Calculated properties

When ordered PbS0.5Se0.25Te0.25 (space group C2/m, #12) is calculated with MACE-MPA-0 (machine-learned potential), the volume is 30.0 Å³ per atom.
We ran MACE-MPA-0 (machine-learned potential) on SrNbO3 (space group Cmcm) and found that its volume is 13.2 Å³ per atom. As measured, SrNbO3 (Pnma) has a volume of 13.07 Å³/atom (diffraction).
We ran MACE-MPA-0 (machine-learned potential) on ZrNb3O8 (space group C222, #21) and found that its volume is 13.3 Å³ per atom.
We ran PET-MAD-S 1.6+D3(BJ) (machine-learned potential) on ordered AlSeCl0.5Br0.5 (space group Pmm2, #25) ((001) biaxial strain, ε = -2.4%) and found that its volume is 21.9 Å³ per atom.
We ran MACE-MPA-0 (machine-learned potential) on ordered InAl0.5Ga0.5O3 (space group R3, #146) (12 GPa) and found that its volume is 10.3 Å³ per atom.
We ran r2SCAN meta-GGA on Pb2SnSeTe2 (space group Imm2) (-0.8% biaxial strain in the (010) plane) and found that its volume is 32.0 Å³ per atom.
When rhombohedral LiNbO3 (space group R3c, #161) (under uniaxial strain of +1.6% in the [11-20] direction) is calculated with DFT (PBE), the volume is 11.0 Å³ per atom. In experiments on unstrained LiNbO3 (R3c), the volume is 10.55 Å³/atom (diffraction).
When ZrAgSiAs (space group P4/nmm) is calculated with DFT (PBEsol), the volume is 17.3 Å³ per atom.
When Pb3ZrTi2O9 (space group Pmm2) is calculated with DFT (PBE), the volume is 14.4 Å³ per atom.
We ran PET-OMat-S (machine-learned potential) on CsPt2Se3 (space group R-3m, #166) ((10-10) biaxial strain, ε = -1%) and found that its volume is 29.5 Å³ per atom.
We ran PBE+D3(BJ) on Hf3S4Se2 (space group P-3m1, #164) ((0001) biaxial strain, ε = +0.5%) and found that its volume is 22.6 Å³ per atom.
When YNiO3 (space group Pm-3m, #221) (3 GPa) is calculated with DFT (PBEsol), the volume is 9.9 Å³ per atom.